First-principles data

DFT-r2SCAN run on Mo₃Al₂Si₄ (C222, no. 21) finished: formation energy = -0.43 eV per atom
DFT-r2SCAN run on AgAu₇ (Fm-3m, no. 225) finished: formation energy = -0.03 eV per atom
r2SCAN+rVV10, harmonic run on InGa₂Te₃ (C2/m, no. 12) finished: lowest optical phonon at Γ (negative if imaginary) by r2SCAN = 34 cm⁻¹, highest phonon at Γ without the LO shift by r2SCAN = 267 cm⁻¹, lowest phonon among the waves that double the cell (negative if imaginary) by r2SCAN = 8 cm⁻¹, most imaginary phonon (negative, or 0 if there is none) by r2SCAN = 0 cm⁻¹, top of the phonon spectrum by r2SCAN = 268 cm⁻¹, mean phonon frequency by r2SCAN = 124 cm⁻¹
DFT-r2SCAN run on Sc3TaN4 (P63/mmc), (10-11) surface finished: surface energy = 2.42 J/m²
r2SCAN, with independent particles run on CrNi₆In (P4/mmm, no. 123) finished: film's extinction coefficient k at 248 nm = 1.88, film's refractive index n at 248 nm = 1.64
DFT-r2SCAN run on Ba₄Nb₂WO₁₂ (R3m, no. 160) finished: volume = 14.3 Å³ per atom
DFT-r2SCAN run on Ba2Zr7O16 (R-3) finished: bulk modulus = 187 GPa
DFT-r2SCAN run on K₂V₃O₈ fresnoite finished: calculated band gap = 1.21 eV [measured: optical gap = 0.5 eV (in the basal plane, ab-plane reflectance with Kramers-Kronig analysis)]
r2SCAN, harmonic run on Sc₂TiN₃ (P-3m1, no. 164), element: Ti finished: root-mean-square displacement of Ti along one axis at 298 K by r2SCAN = 0.059 Å
DFT-r2SCAN run on FeCoSi (201) surface (Pnma, no. 62) (remark: perhaps lowered by a distortion) finished: surface energy = 1.89 J/m²
DFT-r2SCAN run on La₂Ni₂Ag (Cmmm, no. 65) finished: formation energy = -0.29 eV per atom
DFT-HSE06 run on SbSiTe3 (R-3) finished: calculated least direct gap = 0.92 eV, calculated band gap with spin-orbit coupling = 0.66 eV [measured: band gap = 0.6 eV (powder, optical absorption edge)]
r2SCAN+rVV10 run on CaTi₂SnO₆ (Amm2, no. 38) finished: density = 4.62 g/cm³, energy above competing phases = 39 meV/atom, cohesive energy = 6.29 eV/atom
DFT-r2SCAN run on Cu₂GaAlSe₄ (110) surface (I-4, no. 82) finished: surface energy = 0.45 J/m²
DFT-r2SCAN run on Sr2YTaO6 (I4/m) finished: formation energy = -3.45 eV per atom
DFT-r2SCAN run on MgPd (P4/mmm, no. 123) finished: volume = 15.7 Å³ per atom [measured: MgPd (Pm-3m): volume = 15.78 Å³/atom (diffraction)]
DFT-HSE06 run on Ca₇SnN₆ (Ibam, no. 72) finished: density-of-states mass of the holes in HSE06 = 6.15 mₑ, complexity factor of the holes in HSE06 = 2.7, hole mass in HSE06, in the lightest direction = 2.10 mₑ, hole mass in HSE06, in the heaviest direction = 14.49 mₑ, least vertical distance from the holes' band to the next, near its edge, in HSE06 = 0.00 eV, assured complexity factor of the holes in HSE06 = 2.7
DFT-r2SCAN run on Sr2YSbO6 (Fm-3m) finished: net magnetic moment = 0.00 μB per atom
DFT-HSE06 run on A-site-ordered perovskite SrCu₃Sn₄O₁₂ (remark: with a line 72% as strong at 421 cm⁻¹) finished: frequency of the strongest Raman line in HSE06 = 502 cm⁻¹
DFT-r2SCAN run on BaGeSi₃O₉ (P-6c2, no. 188) finished: volume = 12.9 Å³ per atom
DFT-r2SCAN run on high-temperature clinoenstatite (MgSiO₃) (C2/c, no. 15) finished: formation energy = -3.06 eV per atom [measured: MgSiO3 (enstatite, Pbca): formation enthalpy = -1545.6 kJ/mol, or -3.2038 eV/atom (298 K, assessed for consistency with phase equilibria)]
DFT-r2SCAN run on Nd₂Co₂SiC (Immm, no. 71) (remark: 4f levels left out) finished: calculated band gap = 0.00 eV
DFT-r2SCAN run on ilmenite MgSnO₃ finished: formation energy = -2.31 eV per atom
DFT-r2SCAN run on La₂SbO (001) surface (P4/nmm, no. 129) finished: surface energy = 0.55 J/m²
DFT-HSE06 run on RbAuS (Cmcm, no. 63) finished: calculated band gap = 2.88 eV
r2SCAN+rVV10 run on Cd₃SeS₂ (Fdd2, no. 43) finished: bulk modulus = 60 GPa
Boltzmann equation in PET-OMat, on a structure that the potential relaxed and DFT didn't run on SrNi₄O₈ (R-3m, no. 166), temperature: 300, grain: 50 (remark: without scattering by spins) finished: lattice thermal conductivity along b at 300 K by the Boltzmann equation in a learned potential = 7.32 W/(m K), lattice thermal conductivity along c at 300 K by the Boltzmann equation in a learned potential = 3.83 W/(m K), mean lattice thermal conductivity in grains of 50 nm at 300 K by the Boltzmann equation in a learned potential = 4.59 W/(m K)
DFT-r2SCAN run on Cu2InBS4 (I-4) finished: density = 4.53 g/cm³, energy above competing phases = 27 meV/atom, cohesive energy = 4.03 eV/atom
G₀W₀@r2SCAN, with spin-orbit coupling where it matters, at 300 K run on Al₂GeSe (P-4m2, no. 115) finished: density-of-states mass of the holes by G0W0 = 0.67 mₑ
a fit to the RPA's screening (on r2SCAN's bands) run on Mg₂HgCdSe₄ (I-42m, no. 121) finished: inverse range of the screening = 1.15 Å⁻¹
r2SCAN+rVV10 run on MgTi₂O₄ (130) surface (Cmcm, no. 63) finished: surface energy = 1.49 J/m²
DFT-HSE06 run on InAsTe₃ (P2₁/m, no. 11) finished: formation energy = -0.12 eV per atom